First-principles data

Li1 Ni1 O7 P2 in C2, #5 was studied in HSEsol, where its largest on-site spin moment equals 0.931 Bohr magnetons.
Within r²SCAN+rVV10, MgZnO2 in P3m1 (+0.8% uniaxial strain along [0001]) is found to have a computed energy gap of 2.1 eV. Experimentally, Mg0.5Zn0.5O (alloy) has a band gap of 4.5 eV (film).
Within GGA-PBEsol, TaSi3C2Ge2 in P3m1 (at 12 GPa) is found to have a computed energy gap of 0.0 eV.
Within GGA-PBE, the cesium rubidium iodide Cs5RbI6 in P2/m, #10 is found to have a CBM effective mass of 0.30 m0.
Within PBE0, P2 Pb1 Si1 in R3m, #160 (under 4 GPa pressure) is found to have a computed energy gap of 0.6 eV.
Within r²SCAN, the titanium nickel silicide Ti7NiSi8 in Pm, #6 is found to have an average DOS within approximately ±0.4 eV of the Fermi level of 0.531 states/eV per atom.
Within HSE06@PBE, CuAu-ordered Ga2PAs ((100) plane strained biaxially by +2%) is found to have a computed energy gap of 1.2 eV. In the lab, unstrained GaP0.5As0.5 (alloy, F-43m) shows a band gap of 2.05 eV.
A two-dimensional crystal of Nb1 S8 Sb2 Ta1 (-0.5% in-plane biaxial strain) was studied in PET-OMAD-S (machine-learned potential), where its lowest zone-centre optic mode frequency (negative when imaginary) equals 30.31 1/cm.
the Ta-Ni-Al compound TaNiAl2 in I-4m2, #119 (ε_[001] = -3%, uniaxial) was studied in EAM (force field) (remark: doubtful: it relaxed to a cell whose proportions differ from the given one's by over 8%), where its strain energy equals 1.311 meV per atom and its tension-positive uniaxial stress equals -0.923 GPa.
Within GGA-PBE, the titanium tungsten carbide TiWC in P3m1, #156 (under 5 GPa pressure) is found to have an average volume per atom of 12 Å³/atom.
Within r²SCAN, Ge1 Pt1 Se1 Te1 in P4/mmm, #123 is found to have a mean magnitude of the group velocity on the Fermi surface of 10.17 10⁵ m/s.
hcp Pd in P63/mmc, #194 was studied in r²SCAN, where its average volume per atom equals 15 Å³/atom. When Pd (Fm-3m) is measured, the volume is 14.71 Å³/atom (diffraction).
Br1 Mn2 P1 in R-3m, #166 was studied in GGA-PBEsol, where its magnetic moment equals 0.0 μ_B/atom.
Within MACE-MPA-0 (machine-learned potential), the Fe-Pd-Ni compound FePdNi in Imm2, #44 (ε_[010] = -2%, uniaxial) is found to have a strain energy of 1.235 meV per atom and a tension-positive uniaxial stress of -1.336 GPa.
Within GGA-PBEsol, the potassium iridium manganese arsenide KIrMnAs2 in I-4m2, #119 is found to have an average DOS within approximately ±0.2 eV of the Fermi level of 0.358 states/eV per atom, a spin polarisation near the Fermi level of -20.77 % and a largest on-site spin moment of 2.270 Bohr magnetons.
Within GGA-PBE, the Fe-Pd-Pt-Ni compound FePd2PtNi4 in P4mm, #99 is found to have an average volume per atom of 13 Å³/atom.
the Na-Y-Bi compound NaYBi6 in P4/mmm, #123 (under 3 GPa pressure) was studied in GGA-PBEsol, where its average volume per atom equals 28 Å³/atom.
Within WC, D0a Cu3Al ((001) plane strained biaxially by -3%) is found to have an average DOS within approximately ±0.2 eV of the Fermi level of 0.282 states/eV per atom.
the ruthenium nickel silicide Ru3NiSi4 in Pm, #6 (-3.6% biaxial strain parallel to (100), zero out-of-plane strain) was studied in r²SCAN+rVV10, where its average DOS within approximately ±0.2 eV of the Fermi level equals 0.336 states/eV per atom.
H1 Ni1 O2 in Cmcm, #63 (in the unit cell of HFeO2) was studied in LDA, where its average DOS within approximately ±0.2 eV of the Fermi level equals 0.427 states/eV per atom.
Within HSEsol, Hf1 S1 Se1 in P-3m1, #164 is found to have a computed energy gap of 0.8 eV.
Within GGA-PBE, W3ZrO8 in P2/m is found to have an average volume per atom of 12 Å³/atom.
the lanthanum yttrium gallium oxide LaYGa2O6 in P4/mmm, #123 was studied in LDA (remark: doubtful: it includes the strain energy of another functional's geometry), where its heat of formation equals -2.9 eV per atom.
the calcium gallium aluminum arsenide CaGaAl2As in P3m1, #156 was studied in GGA-PBE, where its average DOS within approximately ±0.2 eV of the Fermi level equals 0.225 states/eV per atom.